Relaxed structures from a DFT study of cubic BN (F-43m) with Be on 6.25% of the B sites (5.3×10²¹ cm⁻³); periodic array of neutral dopants, at the undoped r2SCAN lattice

They can include metastable forms, forms that only their symmetry keeps from distorting, and reference structures, such as a clean host or a free molecule. Many lattices were held, and may come from another functional.

A doped cell (BeB15N16), relaxed in r2SCAN on the undoped crystal's lattice:
{"group": "I-43m", "cell": {"a": 7.219}, "sites": [["B", "6b", 0, 0, 0.5], ["B", "24g", 0.0021, 0.2499, 0.2499], ["Be", "2a", 0, 0, 0], ["N", "8c", 0.132, 0.132, 0.132], ["N", "24g", 0.1236, 0.1236, 0.6253]]}
